First-principles data

formula & space group & case & method & remark & result & experimental value \\
\hline
Cu$_3$Sn & Cmcm, #63 & - & r2SCAN meta-GGA & - & shear modulus G 48 GPa; E-modulus 127 GPa & shear modulus = 46.7 GPa (by the pulse-echo method), Young's modulus = 123.2 GPa (by the pulse-echo method) \\
AsBe$_2$Ge$_2$P$_3$ & Pc, #7 & - & r2SCAN meta-GGA & - & cell volume per atom 18.0 Å³ per atom & - \\
Ga$_2$Ni$_5$Zn$_6$ & I$\bar{4}$3m, #217 & (1 1 0) slab, without spin polarization & r2SCAN meta-GGA & - & surface formation energy 1.45 J m-2 & - \\
ordered BeTe$_{0.8}$Se$_{0.2}$ & I$\bar{4}$, #82 & point defect Sb$_{\mathrm{Te}}$ & the study of a defect (r2SCAN, against HSE06's band edges) & - & ΔH$_f$ of the defect at E$_F$ = E$_{VBM}$ + E$_g$/2 in its most favorable growth limit 0.51 eV & - \\
GaHSSi & Pnma, #62 & - & r2SCAN meta-GGA & - & cell volume per atom 18.3 Å³ per atom & - \\
La$_6$Rh$_5$ & P$\bar{3}$1m, #162 & (0001) slab & r2SCAN meta-GGA & - & surface formation energy 0.89 J m-2 & - \\
SrLaPt6P2 & P4/nmm & (101) surface & r2SCAN meta-GGA & on (101), C next to Pt, O to La and Pt & r2SCAN CO$_2$* dissociation barrier 1.05 eV; r2SCAN activation energy for CO$_2$ dissociation from the gas phase 0.17 eV; r²SCAN co-adsorption energy of adjacent CO$_2$ fragments -0.30 eV; r2SCAN transition-state energy for CO$_2$ dissociation 0.17 eV & - \\
GeS$_6$Zn$_4$ & I$\bar{4}$2d, #122 & - & HSE06 hybrid DFT & - & computed band gap E$_g$ 3.24 eV & - \\
HgK$_2$Te & P4/mmm, #123 & (1 0 1) slab & r2SCAN meta-GGA & - & surface formation energy 0.22 J m-2 & - \\
NiPt$_2$V & I4/mmm, #139 & - & r2SCAN meta-GGA & - & maximum local magnetic moment 1.26 Bohr magnetons; magnetisation μ$_{0M}$ 0.00 T; magnitude of the spin polarization at the Fermi level 0.00 %; energy advantage of parallel spin alignment over the best alternative arrangement -15 meV per magnetic atom & - \\
AlBr$_2$Cl$_4$Rh & P$\bar{1}$, #2 & - & r2SCAN+rVV10 & - & net magnetic moment μ 0.00 μ_B/atom & - \\
Ru9Zn6GeSb8 & Fm-3m & (111) surface & r2SCAN+rVV10 & - & surface formation energy 1.88 J m-2 & - \\
RbSn30MoSe32 & P1 & - & r2SCAN+rVV10 & - & computed band gap E$_g$ 0.79 eV & - \\
I$_2$O$_{12}$Zn$_5$ & Pn$\bar{3}$, #201 & - & the study of doping limits (r2SCAN, against HSE06's band edges) & - & p-type pinning level E$_{pin}$ − E$_{VBM}$ 1.33 eV; n-type doping limit (E$_{CBM}$ − E$_F$) 0.26 eV; minimum of the electron and hole doping limits 0.26 eV & - \\
AlNi$_2$Si & Fm$\bar{3}$m, #225 & (1 1 0) slab, without spin polarization & r2SCAN meta-GGA & - & surface formation energy 1.31 J m-2 & - \\
SrNd2O4 & Cmcm & - & DFT (PBEsol) & 4f moments left out & net magnetic moment μ 0.00 μ_B/atom & - \\
Be$_4$NiPd$_3$ & P4/mmm, #123 & - & r2SCAN meta-GGA & - & ρ 8.16 g cm⁻³; energy above the convex hull of competing phases 14 meV per atom; E$_{coh}$ 4.55 eV per atom; DOS at the Fermi level 0.30 per eV per atom & - \\
BaCaCo$_{14}$Er$_6$Si$_{14}$ & Pmma, #51 & - & r2SCAN meta-GGA & - & ρ 7.11 g cm⁻³; energy above the convex hull of competing phases 7 meV per atom; DOS at the Fermi level 0.40 per eV per atom & - \\
Rb2BaCa2HfO6 & C2/m & - & HSEsol & - & cell volume per atom 15.7 Å³ per atom & - \\
Ni7PdSi8 & P-1 & - & r2SCAN meta-GGA & - & shear modulus G 87 GPa; E-modulus 225 GPa & - \\
S$_2$SnTa & P6$_3$/mmc, #194 & (0001) slab & r2SCAN+rVV10 & - & surface formation energy 0.58 J m-2 & - \\
TeZr & P$\bar{3}$m1, #164 & - & r2SCAN meta-GGA & - & cell volume per atom 26.2 Å³ per atom & TeZr (P-6m2): volume = 23.68 Å³/atom (diffraction) \\
Ba$_3$NaO$_6$Ta & R$\bar{3}$c, #167 & - & HSE06 hybrid DFT & - & computed direct band gap 4.93 eV & - \\
As$_2$Na$_2$Ta & Ibam, #72 & - & DFT (PBEsol) & the magnetic order is undecided & maximum local magnetic moment 0.15 Bohr magnetons; magnetisation μ$_{0M}$ 0.00 T; magnitude of the spin polarization at the Fermi level 0.00 %; energy advantage of parallel spin alignment over the best alternative arrangement -2 meV per magnetic atom & - \\